Comparing methods with experiment: volume

### TlBSe3 (Cc)
| source | value | notes |
|---|---|---|
| DFT-PBE | 26.33 Å³/atom | calculated |
| r²SCAN+rVV10 | 24.03 Å³/atom | calculated |
| DFT-r2SCAN | 25.15 Å³/atom | calculated |
| HSEsol | 23.84 Å³/atom | calculated |
| expt. | 24.00 Å³/atom | diffraction |

### LiPr(SO4)2 (P21/c)
| source | value | notes |
|---|---|---|
| DFT-r2SCAN | 13.12 Å³/atom | calculated |
| expt. | 12.90 Å³/atom | diffraction |

### C2H7CoO8P (P21/c)
| source | value | notes |
|---|---|---|
| r²SCAN+U+rVV10 | 8.28 Å³/atom | calculated |
| expt. | 8.55 Å³/atom | 130 K, diffraction |

### CoFeO(PO4) (Pnma)
| source | value | notes |
|---|---|---|
| r²SCAN+U | 10.97 Å³/atom | calculated |
| expt. | 10.90 Å³/atom | diffraction |

### Tm2CuB4O10 (P21/c)
| source | value | notes |
|---|---|---|
| DFT-r2SCAN | 8.83 Å³/atom | calculated |
| r²SCAN+U | 8.83 Å³/atom | calculated |
| expt. | 8.90 Å³/atom | diffraction |

### C6H22Cl7N4Rh (C2/c)
| source | value | notes |
|---|---|---|
| r²SCAN+rVV10 | 10.52 Å³/atom | calculated |
| expt. | 10.76 Å³/atom | 123 K, diffraction |

### C10H12Br10S8 (P-1)
| source | value | notes |
|---|---|---|
| r²SCAN+rVV10 | 17.93 Å³/atom | calculated |
| r²SCAN+D4 | 18.38 Å³/atom | calculated |
| expt. | 18.07 Å³/atom | 150 K, diffraction |

### Mn3P (I-4)
| source | value | notes |
|---|---|---|
| SevenNet-0 (machine-learned potential) | 10.82 Å³/atom | calculated |
| DFT-r2SCAN | 13.11 Å³/atom | calculated |
| SevenNet-l3i5 (machine-learned potential) | 10.94 Å³/atom | calculated |
| DFT-PBEsol | 10.52 Å³/atom | calculated |
| expt. | 12.13 Å³/atom | diffraction |

### Na2Mg2NiH6 (Pnma)
| source | value | notes |
|---|---|---|
| DFT-r2SCAN | 11.49 Å³/atom | calculated |
| expt. | 11.89 Å³/atom | 293 K, diffraction |

### CsMnP (P4/nmm)
| source | value | notes |
|---|---|---|
| DFT-PBEsol | 29.26 Å³/atom | calculated |
| DFT-r2SCAN | 27.6 Å³/atom | calculated |
| r²SCAN+rVV10 | 26.31 Å³/atom | calculated |
| MACE-MPA-0 (machine-learned potential) | 30.61 Å³/atom | calculated |
| expt. | 26.67 Å³/atom | diffraction |

### KEuPdO3 (C2/m)
| source | value | notes |
|---|---|---|
| DFT-PBEsol | 14.96 Å³/atom | calculated |
| SevenNet-0 (machine-learned potential) | 15.99 Å³/atom | calculated |
| DFT-r2SCAN | 15.22 Å³/atom | calculated |
| expt. | 15.13 Å³/atom | 294 K, diffraction |

### C10H12Br6N4O (Fdd2)
| source | value | notes |
|---|---|---|
| r²SCAN+rVV10 | 13.65 Å³/atom | calculated |
| expt. | 14.04 Å³/atom | 293 K, diffraction |

### Pb2SmAl3O8 (Pn-3m)
| source | value | notes |
|---|---|---|
| DFT-r2SCAN | 15.34 Å³/atom | calculated |
| expt. | 15.22 Å³/atom | diffraction |

### C7H12O2 (P21)
| source | value | notes |
|---|---|---|
| r²SCAN+rVV10 | 8.07 Å³/atom | calculated |
| expt. | 8.64 Å³/atom | 150 K, diffraction |

### Zn2As2O7 (C2/c)
| source | value | notes |
|---|---|---|
| DFT-r2SCAN | 12.24 Å³/atom | calculated |
| DFT-HSE06 | 12.42 Å³/atom | calculated |
| expt. | 12.13 Å³/atom | 240 K, diffraction |

### C14H13NO2 (P-1)
| source | value | notes |
|---|---|---|
| r²SCAN+rVV10 | 9.21 Å³/atom | calculated |
| expt. | 9.79 Å³/atom | 296 K, diffraction |